AgBGeO<sub>4</sub> [I-4, no. 82] was studied in DFT-PBEsol, where its theoretical minimum direct band gap equals 2.058 eV. Ca<sub>6</sub>NAsBi<sub>2</sub> [Fm-3m, no. 225] was studied in DFT-PBEsol, where its electron effective mass equals 0.04 m_0. MgCd<sub>3</sub>Zn<sub>2</sub>S<sub>6</sub> [P3m1, no. 156] was studied in DFT-r2SCAN, where its harmonic mean of the directional hole effective masses equals 0.570 m_0. Within DFT-PBEsol, Ca<sub>2</sub>MnSbO<sub>6</sub> [C2/m, no. 12] (applied [001]–[010] shear of +3.6%) (remark: not the ground state) is found to have a net magnetic moment μ of 0.4 μ_B/atom. Within mBEEF, GaBiS [C2/m, no. 12] (+1% equibiaxial strain in (100)) is found to have a theoretical minimum direct band gap of 0.432 eV. Within DFT-PBEsol, Ge<sub>2</sub>Sb<sub>2</sub>Se<sub>5</sub> [Cm, no. 8] (uniaxial [100] strain of +1.5%, laterally clamped) (remark: doubtful: the gap is so narrow that the bands may be crossed or inverted) is found to have a theoretical band gap of 0.0 eV. Fe4Pt3Ni [I4/mmm] was studied in vdW-DF-cx, where its net magnetic moment μ equals 1.6 μ_B/atom. Within DFT-PBEsol, LaSc<sub>3</sub>As<sub>4</sub> [Cmmm, no. 65] is found to have a theoretical band gap of 0.0 eV. HgMg<sub>4</sub>S<sub>5</sub> [I-4, no. 82] was studied in DFT-PBEsol, where its energy at which optical absorption first reaches 10 per micrometre equals 3.206 eV, its optical reflectance for 589 nm light equals 18.87 %, its index of refraction at 589 nm equals 2.536, its 589 nm extinction coefficient equals 0.001, its index of refraction at 193 nm equals 2.071 and its 193 nm extinction coefficient equals 1.566. In3GaAs3Sb [Cm] was studied in DFT (LDA), where its enthalpy of formation equals -0.2 eV per atom. Within DFT-HSE06, magnesium boronitride [P4/mmm, no. 123] (+2% equibiaxial strain in (001)) is found to have a lattice parameter a of 3.138 Å, a lattice parameter c of 7.803 Å, a crystal density of 2.718 g/cm3, a mean nearest-neighbour distance of 1.748 Å, a shortest N–neighbor distance in the first coordination shell of 1.340 Å and a longest N–neighbour distance in the first coordination sphere of 2.219 Å. Experiment gives Mg3BN3 (hexagonal, Mg3BN3(I), low-pressure phase, P63/mmc) a density of 2.39 g/cm³. Within r2SCAN+D3(BJ), AuAlF<sub>5</sub> [P4/n, no. 85] is found to have a volume of 14 Å3/atom. Within DFT-PBEsol, Ni<sub>2</sub>RhAl<sub>5</sub> [Imm2, no. 44] is found to have an enthalpy of formation of -0.5 eV per atom. Within DFT-HSE06, Ga<sub>2</sub>SeTe<sub>2</sub> [Imm2, no. 44] (uniaxially strained by +2.25% along [100]) is found to have an electron effective mass of 0.16 m_0. W<sub>3</sub>MoO<sub>12</sub> [Pmmm, no. 47] (-0.8% equibiaxial strain in (010)) was studied in r2SCAN+rVV10 (remark: doubtful), where its electron effective mass equals 0.24 m_0. inverse Heusler Fe<sub>2</sub>CoGe was studied in TASK, where its net magnetic moment μ equals 1.6 μ_B/atom. In the lab, it shows a saturation moment per atom of 1.25 μB (polycrystal, 5 K, SQUID magnetometry at 5 T). Within DFT-HSE06, K<sub>2</sub>CdSiTe<sub>4</sub> [Fmm2, no. 42] is found to have a crystal density of 4.478 g/cm3, a mean nearest-neighbour distance of 2.855 Å, a lattice parameter a of 12.23 Å, a lattice parameter b of 12.32 Å and a lattice parameter c of 21.52 Å. TiPd<sub>2</sub> [I4/mmm, no. 139] (at a pressure of 20 GPa) was studied in DFT-PBEsol, where its density of states within about 0.2 eV of the Fermi energy equals 0.623 states/eV per atom and its mean Fermi velocity ⟨v<sub>F</sub>⟩ equals 3.609 10⁵ m/s. Within HSEsol, LiLa<sub>2</sub>FeO<sub>6</sub> [R-3, no. 148] (-1% equibiaxial strain in (11-20)) (remark: not the ground state) is found to have a harmonic mean of the directional hole effective masses of 1.379 m_0 and a highest spin magnetic moment among all atomic sites of 2.683 μ_B. Nb3Ru [Pm-3n] (-1% uniaxial strain along [111]) was studied in DFT-r2SCAN, where its density of states within about 0.2 eV of the Fermi energy equals 0.667 states/eV per atom, its E(ε) − E(0) equals 0.859 meV/atom and its applied uniaxial stress (σ > 0 for tension) equals -1.615 GPa. Within MN12-SX, HfPt7 [Fm-3m] is found to have a density of states within about 0.2 eV of the Fermi energy of 0.809 states/eV per atom. Within rVV10, UPSe [P4/nmm, no. 129] is found to have an enthalpy of formation of -1.0 eV per atom. Within rMS-RPBEl, V<sub>4</sub>FeIr<sub>5</sub> [P4/mmm, no. 123] (remark: doubtful: it includes the strain energy of another functional's geometry) is found to have an enthalpy of formation of -0.5 eV per atom. Within PET-OMat-S (machine-learned potential), SrSiVSbO<sub>8</sub> [P3, no. 143] (remark: without LO-TO splitting) is found to have a maximum zone-center phonon frequency (no LO-TO splitting) of 920 1/cm. YS2 [P21/c] was studied in PET-OMat-S (machine-learned potential), where its enthalpy of formation equals -1.7 eV per atom. BaLa<sub>5</sub>S<sub>8</sub> [I-4, no. 82] was studied in DFT-PBEsol, where its B<sub>0</sub> equals 77 GPa. Within DFT-r2SCAN, MgCd<sub>3</sub>S<sub>2</sub>Se<sub>2</sub> [Fmm2, no. 42] is found to have a theoretical band gap of 1.7 eV. Within DFT-r2SCAN, LaCu<sub>2</sub>BiO<sub>2</sub>Te<sub>2</sub> [Cmm2, no. 35] (Cmm2 ordered phase) (remark: doubtful) is found to have a harmonic mean of the directional hole effective masses of 0.542 m_0. Sr<sub>2</sub>Ga<sub>2</sub>Bi [Cmmm, no. 65] was studied in mBEEF, where its theoretical band gap equals 0.0 eV. Nb<sub>3</sub>Mo<sub>3</sub>PbGe [R3, no. 146] (uniaxial [0001] strain of +3%, laterally clamped) was studied in PET-OMat-S (machine-learned potential), where its E(ε) − E(0) equals 12.12 meV/atom and its applied uniaxial stress (σ > 0 for tension) equals 7.302 GPa. Hf4AlC2Se [P-6m2] was studied in rSCAN, where its density of states within about 0.2 eV of the Fermi energy equals 0.180 states/eV per atom. cobalt metagermanate [Cmcm, no. 63] (same cell size and shape as MnGeO<sub>3</sub>) was studied in DFT-HSE06, where its net magnetic moment μ equals 0.6 μ_B/atom.